crystal & space group & method & formation energy from the elements [eV atom⁻¹] & measured \\
\hline
tetragonal Hf3 Si2 & P4/mbm, #127 & PBE0 & -0.9 & - \\
hexagonal Laves phase CaMg2 & - & r²SCAN+D3 & -0.1 & formation enthalpy = -39.42 kJ/mol (acid solution calorimetry) \\